Computed values

| compound | symmetry | theory | volume [Å³ per atom] | experiment |
|---|---|---|---|---|
| Hg7Sb2 | R-3m, rhombohedral | r2SCAN+rVV10 | 25.8 | - |
| CaAl2Ge2 | P-3m1, trigonal | r2SCAN | 21.5 | volume 21.68 Å³/atom (293 K, diffraction) |
| Na3H3Se2S | P3m1 | r2SCAN+rVV10 | 18.1 | - |
| Zr2VRe3 | R-3m, rhombohedral | LDA | 16.5 | - |
| NaLi3SiO4 | P42, tetragonal | r2SCAN | 10.2 | NaLi3SiO4 (I41/a): volume 10.20 Å³/atom (293 K, diffraction) |
| SrMn2Bi2 | P-3m1, trigonal | r2SCAN | 30.1 | - |
| Zr3NbN4 | Pm-3m, cubic | r2SCAN | 11.7 | - |
| TeSe | P3121, trigonal | optB86b-vdW | 29.0 | - |